- KAg3HgC6N6 (P312): SevenNet-0 (machine-learned potential) formation energy 0.27 eV per atom
- orthorhombic perovskite magnesium titanate (Pnma): MACE-MPA-0 (machine-learned potential) formation energy -3.03 eV per atom [measured: MgTiO3 (R-3): formation enthalpy = -1570 kJ/mol, or -3.26 eV/atom (298 K, Kubaschewski's thermochemical tables)]
- LiSc2CSn (P4/mmm): HSE06 hybrid DFT (remark: doubtful: it includes the strain energy of another functional's geometry) formation energy -0.54 eV per atom
- Ti3MoGa2 (Cmmm): GGA-PBEsol formation energy -0.48 eV per atom
- Sb2AsTe2 (C2/m): r²SCAN+D3(BJ) formation energy -0.05 eV per atom
- V3Cr3Ge2 (Pmm2): MACE-MPA-0 (machine-learned potential) formation energy -0.23 eV per atom
- Cd2GePbP4 (I-4): r2SCAN meta-GGA formation energy -0.07 eV per atom
- SnPtTe4 (C2/m): PET-MAD-S 1.6 (machine-learned potential) (remark: doubtful: it includes the strain energy of another functional's geometry) formation energy -0.28 eV per atom
- CaHfPb2O6 (F-43m): WC (remark: doubtful: it includes the strain energy of another functional's geometry) formation energy -2.10 eV per atom
- ordered RbTa0.5Nb0.5O3 (Imm2): MACE-MPA-0 (machine-learned potential) formation energy -2.62 eV per atom
- Au2AlInO4 (R-3m): GGA-PBEsol formation energy -1.38 eV per atom
- ZrPtNi3Pd (Cc): GGA-PBEsol formation energy -0.49 eV per atom
- NbRuGe (P-6m2): MS-B86bl formation energy -0.47 eV per atom
- CsReF6 (R-3m): GGA-PBEsol formation energy -2.41 eV per atom
- Zr5BSn3 (P63/mcm): GGA-PBEsol formation energy -0.76 eV per atom
- In2Al3As3Sb2 (Imm2): OFR2 (remark: doubtful: it includes the strain energy of another functional's geometry) formation energy -0.32 eV per atom
- MgSn2Bi2 (Cmc21): GGA-PBEsol formation energy -0.06 eV per atom
- Y6FeSb2 (P-62m): MACE-MPA-0 (machine-learned potential) formation energy -0.57 eV per atom
- VMoO2 (R-3m): r2SCAN meta-GGA formation energy -1.68 eV per atom
- EuPtAl2 (Cmcm): r2SCAN meta-GGA (remark: doubtful: it includes the strain energy of another functional's geometry) formation energy -0.95 eV per atom
- AgCuIn2 (P-6m2): HSE06 hybrid DFT formation energy 0.05 eV per atom
- LuPdSn2 (P4/nmm): PET-OMat-S (machine-learned potential) formation energy -0.64 eV per atom
- K2SCl4I2 (I4/mmm): vdW-DF3-opt2 formation energy -1.11 eV per atom
- Co5Ru2 (C2/m): N12 (remark: doubtful: it includes the strain energy of another functional's geometry) formation energy 0.11 eV per atom
- InGa2 (I4/mmm): RPA@r²SCAN formation energy 0.09 eV per atom
- BaCa2Zn2MgCd (R3m): DFT-LDA (remark: doubtful: it includes the strain energy of another functional's geometry) formation energy -0.12 eV per atom
- Ca2PdAu3Ga2 (P3m1): GGA-PBEsol formation energy -0.64 eV per atom
- MgTaIr2 (Fm-3m): GGA-PBEsol formation energy -0.51 eV per atom
- PtCu2Al3 (P4/mmm): HSE06 hybrid DFT (remark: doubtful: it includes the strain energy of another functional's geometry) formation energy -0.51 eV per atom
- V2N (P42/mnm): SCAN formation energy -1.02 eV per atom [measured: V2N (P-31m): formation enthalpy = -264.5 kJ/mol (298 K)]
- PbHgS2 (P4/mmm): GGA-PBEsol formation energy -0.29 eV per atom
- TiTaNbCo (F-43m): r2SCAN meta-GGA formation energy -0.01 eV per atom